First-principles data

According to r2SCAN molecular dynamics, one impact of a neutral 15 eV Ar atom on bare Mo(110) (incident along the normal, aimed at a point 0.1 Å from the middle of the widest gap between the top atoms, on a line that passes 1.56 Å from Mo at the top and 1.72 Å from Mo at the top, slab at 0 K) (remark: one trajectory, not a mean) has a residual kinetic energy of the retained atoms when the run ends at 211 fs of 5.65 eV, a ΔE_pot(t_end = 211 fs) of 5.11 eV and an energy dissipated by the damping representing the surrounding solid by the end of the 211 fs run of 1.23 eV. According to LAK on r2SCAN geometries, Lu-doped InGaZnO4 (R3m, 25% of Zn sites substituted, 3.1×10²¹ cm⁻³) (crystal with Ga and Zn in separate layers, periodic array of neutral dopants, at the undoped r2SCAN lattice, no spin-orbit coupling) (remark: not checked against measurements; the valence band edge is ill-defined) has a dopant-induced energy shift of the lowest-lying state split from the valence-band edge of -0.930 eV, a Bloch spectral weight of the lowest level of the split VBM of 21 %, an Ev(doped) − Ev(undoped) for the second-lowest sublevel of the split edge of -0.477 eV and a share of the valence-band-edge spectral weight in the second-lowest split level of 48 %. According to LDA, HfO2 in its polar orthorhombic Pca2₁ form with Ce replacing 12.5% of the cations, the dopants placed on neighbouring sites (stress-free, Hf28Ce4O64 cell, lowest unconstrained path found for polarization reversal in 32 formula units) (remark: not checked against measurements; its saddle is one of uniform reversal) has a barrier height for polarization switching of 45.0 meV per formula unit. According to rev-vdW-DF2//r2SCAN+rVV10, the reaction MoOF3* + H2 → MoHOF2* + HF on amorphous SiO2 with 4.1 OH per nm², carrying the product of O-H* + MoOF4 → O-MoOF3* + HF (1.45 nm² cell) (remark: not checked against measurements; one patch of a glass that a learned potential made; the slab has a lower form) has a ΔE‡ (from the adsorbed state) of 1.74 eV, an apparent barrier (transition state vs. separated reactants) of 1.63 eV, a reaction energy before product desorption, relative to the separated reactants of 1.24 eV, a net reaction energy with reactants and products at infinite separation of 1.32 eV and a by-product desorption energy of 0.08 eV. At the PBEsol level, SrTiO3 perovskite with 2 Nd on Sr sites and 1 strontium vacancy per 4 f.u. (lowest arrangement found, stress-free, space group Cm, pseudocubic axes a ≤ b ≤ c, single domain at 0 K and fixed strain) (remark: the same calculation in r2SCAN+rVV10 missed its lab check; a very soft mode makes the permittivity uncertain along one axis; functionals disagree over twofold along one direction; the cell is polar, so this may be a frozen ferroelectric's response; omits the quantum motion that keeps real SrTiO3 non-polar) shows an avg. static dielectric constant κ of 261, a total (electronic + ionic) dielectric constant along a of 550, a zero-frequency dielectric constant for E ∥ b of 107 and an εc(0) of 125. At the r2SCAN level, an O atom (bonded to 2 In and 1 Ga; to 2 In and 2 Ga without the defect; 3.31 Å from the defect) at an O vacancy (charge +2; the missing O was bonded to 1 In, 1 Ga and 2 Zn; nearest metals Zn at 1.8 Å, Zn at 1.8 Å, Ga at 2.7 Å, In at 3.0 Å and Zn at 3.0 Å) in amorphous InGaZnO4 generated with a cooling rate of 3 K/ps (remark: such values missed their lab check; a learned potential made the glass; includes a lasting rearrangement of the glass) shows a ¹⁷O quadrupolar coupling constant C_Q of 2.82 MHz and an asymmetry parameter η of the electric field gradient tensor of 0.75. According to DD-r2SCAN, the V(O)–Si(La) pair in hexagonal La2O3 (in its lowest form at each charge) (remark: the supercell may bias an open shell's anisotropy; not checked against measurements) has a min eig(Pij), elastic dipole tensor, q = +2, EF − E_VBM = 0 (positive for expansion) of -12.2 eV, an elastic dipole tensor, middle principal component, q = +2, EF at VBM, positive if the defect expands the lattice of -7.8 eV and a largest elastic dipole eigenvalue at charge +2, Fermi energy at the valence-band maximum (positive if the lattice expands) of 5.3 eV. At the ωB97M-V//ωB97X-D3(BJ) level, the reactant complex of the gas-phase insertion GaF3 + SiF2 → Ga(SiF3)F2 (singlet) (remark: not checked against measurements) shows a ΔH(298 K) relative to separated reactants of -100.8 kJ/mol. At the r2SCAN level, wurtzite GaN alloyed with Sc at 33.3% of the cation sites ((0001) film at 0% biaxial strain, one quasi-random Ga32Sc16N48 cell, single domain) (remark: not checked against measurements) shows a piezoelectric tensor element e33 of 1.64 C/m², a piezoelectric tensor element e31 of -0.52 C/m², a piezoelectric tensor element e15 of -0.24 C/m² and an e31,f of -1.36 C/m². Measurements on NbSi2 (P6422) find a formation enthalpy of -0.557 eV per atom (give or take 0.017, at 298 K). At the RPA@PBEsol//rev-vdW-DF2 level, hexagonal NbSi2 (remark: not checked against measurements) shows an E_form of -0.54 eV atom⁻¹. According to r2SCAN+rVV10, the reaction aniline → NHPh* + H* (by N-H scission, opening one of the surface's Si-N bonds) on a-Si2N2O (NH2: 1.7 nm⁻², OH: 3.4 nm⁻², NH: 3.4 nm⁻²) (1.18 nm² cell) (remark: its edge-sharing tetrahedra may be unusually reactive; one patch of a glass that a learned potential made; the slab has a lower form) has a newly formed H-N bond length in the product of 1.02 Å and a newly formed N-Si bond length in the product of 1.72 Å. Experiment gives IrSi (Pnma) a work function of 5.08 eV (photoemission in UHV). At the optB88-vdW//rev-vdW-DF2 level, the (011) surface of IrSi [Pnma] (outer planes as cut: Si2/Ir2/Ir2/Si2 at depths of 0.0/0.8/1.1/1.8 Å, axes: 5.6 × 3.3 × 6.3 Å) (remark: not checked against measurements) shows an E_vac − EF of 4.98 eV. At the optB88-vdW//rev-vdW-DF2 level, the reaction Ru(CH3C(CH)CHC(CH2)CH3)(EtCp)* → Ru(EtCp)* + CH3C(CH)CHC(CH2)CH3* on Ru(10-15) (remark: this method puts whole depositions too far uphill) shows a ΔrE for separately adsorbed species of -0.46 eV. According to ωB97M-V//r2SCAN+rVV10, the reaction O-H* + AlMe2(OiPr) → O-AlMe2* + iPrOH (AlMe2(OiPr) = isopropoxodimethylaluminium) on a-HfO2 (6.7 OH/nm²) (1.19 nm² cell) (remark: r2SCAN+rVV10 missed its lab check on barriers; includes a rearrangement of the surface; one patch of a glass that a learned potential made) has a ΔE‡ (from the adsorbed state) of 0.73 eV. At the PBEsol level, LiPt3B [#189] (r2SCAN structure) shows a vF (Fermi-surface average) of 6.70 ×10⁵ m/s. According to scalar-relativistic r2SCAN, the Li–B pair (neutral atoms, isolated) (lowest electronic state found, classical scattering by the repulsive part of the potential, Li striking B at rest, by laboratory energy) (remark: not checked against measurements) has a nuclear stopping cross section at 164 eV of 56.7 eV Å², a nuclear stopping cross section at 493 eV of 70.7 eV Å², a nuclear stopping cross section at 1642 eV of 67.6 eV Å² and a nuclear stopping cross section at 4926 eV of 48.9 eV Å².